Simulation summary

Formula  Space group  System  Method  Result  experimental value
defect chalcopyrite HgGa2Te4  -  -  LDA  hole mass (harmonic mean over directions) 0.144 m_e  -
fcc Ag  -  -  r2SCAN  density of states within about 0.2 eV of the Fermi level 0.257 states/eV per atom; mean Fermi velocity 14.73 10⁵ m/s; shear modulus (Hill average) 29.56 GPa; Young's modulus (Hill average) 80.95 GPa; elastic constant C11 124.2 GPa; elastic constant C12 92.91 GPa  shear modulus = 30 GPa (bulk), Young's modulus = 76 GPa (fcc, annealed), C11 = 124 GPa (A1, single crystal, 298 K, adiabatic), C12 = 90.7 GPa (single crystal)
InAl2P3  No. 119  -  PBEsol  lowest optical phonon at the zone centre (negative if imaginary) 84.31 cm⁻¹; mean lattice thermal conductivity at 300 K 28.68 W/(m K); lattice thermal conductivity across the c axis at 300 K 33.02 W/(m K); mean lattice thermal conductivity at 300 K with a single isotope of each element 28.74 W/(m K)  -
hexagonal close-packed Os  -  pressurized to 6 GPa  PBE  volume 14.1 Å³/atom  Os (P63/mmc) at ambient pressure: volume = 13.98 Å³/atom (diffraction)